DFT results

PtPdIn (#12) ([010], [001] shear strain component = +3.6%) was studied in DFT (r2SCAN), where its electronic DOS in a window of about ±0.2 eV centered on the Fermi energy equals 0.307 states/eV per atom, its strain energy per atom equals 4.200 meV per atom and its stress in shear equals 2.272 GPa.
Within optB88-vdW, scheelite-type lutetium arsenate is found to have a mean atomic volume of 11.5 Å^3/atom. In the lab, LuAsO4 (I41/amd) shows a volume of 12.53 Å³/atom (diffraction).
IrAsTe (#31) was studied in rev-vdW-DF2, where its mean atomic volume equals 21.4 Å^3/atom.
Within DFT (r2SCAN), Lu₂OSeF₂ (#166) (at the lattice parameters of La₂OSeF₂) (remark: without LO-TO splitting) is found to have a highest optical phonon frequency at Γ of 526 1/cm.